Computed values

crystal	symmetry	system	theory	remark	result	experiment
Ta2AsP	Imm2	+3% [010] uniaxial strain	r²SCAN	-	volume per atom 16.7 Å³/atom	-
Ti2Pt2GeSi	P-4m2	(001) biaxial strain, ε = +0.75%	PW91	-	strain energy per atom 1.062 meV atom⁻¹; mean biaxial stress (tension positive) 1.306 GPa	-
SnO2	P3121	-	PBE	-	a-axis length 5.460 Å; unit-cell edge length c 6.383 Å; ρ 4.556 g cm⁻³; avg. NN distance rNN 1.971 Å	SnO2 (cassiterite, P42/mnm): density = 6.993 g/cm³
Ti2InC	P63/mmc	-	WC	-	volume per atom 14.8 Å³/atom	-
RbAgCl2	P-3m1	-	PW91	-	CBM effective mass 0.37 m₀	-
CaRuO2S	P4/mmm	-	AM05	doubtful	spin polarisation near the Fermi level 15.43 %; largest single-site spin moment (m_max) 0.398 μ_B	-
Pd2LiBi	Pm-3m	-	r²SCAN	doubtful: it includes the strain energy of another functional's geometry	E_f -0.32 eV per atom	-
SnBi2Te4	-	nanosheet, at the lattice parameters of GeBi2Te4	LDA	-	min. optical phonon freq. at Γ (imag. as negative) 28.92 1/cm	-
WCrO4	Cmmm	+0.5% [001] uniaxial strain	MACE-MPA-0 (machine-learned potential)	doubtful: it relaxed to a cell whose proportions differ from the given one's by over 8%	volume per atom 11.4 Å³/atom	-
Mg3Hg3Zn2S8	C2/m	-	r²SCAN	-	E_f -0.83 eV per atom	-
CSi2	P3m1	-	PBEsol	-	volume per atom 12.3 Å³/atom	-
ScTaO4	I-4m2	[100] axis strained by +3%, remaining dimensions unchanged	AM05	-	CBM effective mass 0.47 m₀	-
KNa2AgO2	I4mm	-	PBEsol+D4	-	reciprocal of the direction-averaged inverse hole effective mass 1.996 m₀; G_Hill 6.96 GPa; VRH-averaged elastic modulus E 19.77 GPa; c11 72.75 GPa; c12 13.54 GPa	-
half-Heusler ScPdSb	-	-	PET-OMAD-S (machine-learned potential)	-	volume per atom 20.8 Å³/atom	-
LaOBiS2	P4/nmm	-0.75% uniaxial strain along [110]	r2SCAN+rVV10	-	CBM effective mass 0.24 m₀	-
Y2C2N4O	C2/c	-	PBE	-	minimum first-shell coordination distance d_min of C 1.231 Å; maximum first-shell bond length around carbon 1.239 Å	-
ilmenite CdTiO3	R-3	+2% biaxial strain in the (0001) plane	PBEsol	-	calculated bandgap 2.98 eV	CdTiO3 (R-3): band gap = 4.03 eV (film, 174.85 nm, UV-Vis transmission)
Ba3TiO5	I4/mcm	(110) biaxial strain, ε = -0.5%	PBE	-	volume per atom 18.2 Å³/atom	-
α-CsSnI3	-	+0.8% [001] uniaxial strain	r²SCAN	-	calculated bandgap 0.50 eV	-
Pb2TiRuO6	Pmm2	-	vdW-DF-cx	-	magnetic moment 0.06 μB per atom	-
ScBi2GaO6	R-3	-	HSE06	-	calculated bandgap 3.91 eV	-
PbZrO3	Pnma	-	PBEsol	-	CBM effective mass 0.39 m₀	-
GeSi3O8	Immm	-	MACE-MPA-0 (machine-learned potential)	-	E_f -2.52 eV per atom	-
MgCdZn2O4	P1	ordered, space group P1, 47% unlike pairs	SevenNet-l3i5 (machine-learned potential)	-	configurational energy (Cm ordering taken as zero) -7.129 meV atom⁻¹	-
Nb3AsP2	C2	+1.6% biaxial strain in the (001) plane	r²SCAN	-	strain energy per atom 10.12 meV atom⁻¹; mean biaxial stress (tension positive) 6.179 GPa	-
SbB5N6	Amm2	-	GFN1-xTB (tight binding)	-	DOS near EF (about ±0.4 eV) 0.307 states/eV per atom	-
MgZn2O3	Cm	[100] axis strained by +2.4%, remaining dimensions unchanged	PBE	doubtful: the differences between the cells may be largely numerical noise or rounding	CBM effective mass 0.23 m₀	-
Ag6SbBi	P-6m2	on the lattice of Na6SbBi	LDA	doubtful	DOS near EF (about ±0.2 eV) 0.310 states/eV per atom	-
Ni2InSb	P21	at 6 GPa	r²SCAN	-	DOS near EF (about ±0.2 eV) 0.401 states/eV per atom	-
Nb3VC2N2	Cm	-	PBEsol	-	minimum first-shell coordination distance d_min of C 2.126 Å; maximum first-shell bond length around carbon 2.307 Å	-
CoPt2Si6	P-3m1	-	MACE-MPA-0 (machine-learned potential)	-	volume per atom 15.2 Å³/atom	-
In2GaAlSe6	R3	-	PBE	-	ρ 5.519 g cm⁻³; avg. NN distance rNN 2.581 Å; a-axis length 6.772 Å; unit-cell edge length c 18.19 Å; mean Se-site bond distance (CN = 4) 2.716 Å	-